TASK gives Ga₅AsN₆ in Cmc2₁, no. 36 a calculated band gap of 2.5 eV. In the lab, V2O5 (Pmmn) shows an optical gap of 2.31 eV (powder, diffuse reflectance). r2SCAN gives zeta-V2O5 in C2/m a calculated band gap of 1.8 eV.